Compound	Symmetry	Case	Theory	Remark	Total magnetic moment per atom [μB/atom]	experiment
MnFePdNi2Pt3	#38	-	PBEsol	-	1.20	-
copper chromium diselenide	#160	(11-20) facet, 7.4 Å film	vdW-DF2	-	0.75	-
B20 manganese monosilicide	-	-	LDA	-	0.35	saturation moment per atom 0.2 μB (cubic B20, single crystal, SQUID magnetometry)
MgFe2O3	#139	(001) facet, 19.3 Å film	PBEsol	-	1.33	-
ferrous chloride	#166	-	PW91	-	1.33	saturation moment per atom 1.467 μB (single crystal, in a saturating field, 4.2 K, saturation magnetisation above the metamagnetic transition)
FeCoB	#69	(110) facet, 3.5 Å film	LDA	-	1.06	-
MgFeF4	#65	(100) facet, 13.3 Å film	HSEsol	-	0.67	-
manganese telluride	#194	-	PBE	not the ground state	2.00	-